| Crystal | Symmetry | System | Method | Volume [A^3/atom] | measured |
|---|---|---|---|---|---|
| AlN | - | +2% biaxial strain in the (0001) plane | r²SCAN | 10.7 | unstrained AlN (P63mc): volume = 10.43 Å³/atom (diffraction) |
| FeCo$_2$NiGe$_8$ | No. 123 | at 4 GPa | MACE-MPA-0 (machine-learned potential) | 14.9 | - |
| 10H-SiC | No. 156 | +1% uniaxial strain along [0001] | GGA-PBEsol | 10.4 | unstrained SiC (P3m1): volume = 10.34 Å³/atom (diffraction) |
| HfTiCl8 | P2 | - | PET-OMat-S+D3(BJ) (machine-learned potential) | 26.2 | - |
| AgAl | No. 187 | -0.8% biaxial strain in the (0001) plane | PW91 | 17.0 | unstrained AgAl (R-3m): volume = 17.18 Å³/atom (diffraction) |
| Ag | No. 139 | - | EAM (force field) | 17.6 | Ag (Fm-3m): volume = 17.05 Å³/atom (293 K, diffraction) |
| MgSiO$_3$ | No. 161 | - | rigid-ion Morse (force field) | 8.9 | MgSiO3 (Pbca): volume = 10.39 Å³/atom (diffraction) |
| TiAl$_3$ | No. 12 | - | DFT-LDA | 15.7 | - |